Calculated properties

Within r2SCAN+U, V₃InO₈ (C2) is found to have a ΔHf of -2.33 eV/atom.
Within r²SCAN, Ru₃CrSi₂ (P3̄m1) is found to have a theoretical band gap of 0.06 eV.
troilite (iron monosulfide) (P6̄2c) was studied in HSE06, where its mean altermagnetic spin-splitting energy calculated with the HSE06 hybrid functional equals 0.023 eV.
Within r2SCAN+U, TiNiBaO₄ (P1̄) is found to have a D_calc of 5.88 g/cm3 and an energy above the lowest-energy combination of other phases of 73 meV per atom.
Within r2SCAN+rVV10, In₂PbTl₂Te₃ (I4cm) is found to have a D_calc of 8.10 g/cm3, an energy above the lowest-energy combination of other phases of 35 meV per atom, a cohesive energy (E_coh) of 2.91 eV/atom and a N(EF) of 0.01 per eV per atom.
Within HSE06, trititanium pentaoxide (Cmcm) is found to have a volume of 11.5 Å^3/atom. In experiments on it, the volume is 10.77 Å³/atom (diffraction).
Hg₂AuRh₃Y₂ (Pm) was studied in the RPA on the bulk modulus (on r2SCAN's orbitals), where its bulk modulus K calculated within the RPA equals 138 GPa.
divanadium phosphide(010) surface (Amm2) was studied in r²SCAN, where its work function φ equals 4.32 eV.
Within r²SCAN, Ni₅LaSr₉O₂₀ (I4) is found to have a ΔHf of -2.30 eV/atom.
Within r2SCAN+rVV10, Sn₂Sr₃S₇ (Pbam) is found to have a modulus of elasticity in shear of 29 GPa and an elastic modulus (E) of 73 GPa.
Within r²SCAN, Nb₄As₃ (Cmcm) is found to have a volume of 17.5 Å^3/atom. In experiments on Nb4As3 (Cmcm), the volume is 17.33 Å³/atom (diffraction).
Within r²SCAN, BeRe₂Si₃ (Amm2) is found to have a D_calc of 10.50 g/cm3, a cohesive energy (E_coh) of 5.92 eV/atom and a N(EF) of 0.018 per eV per atom.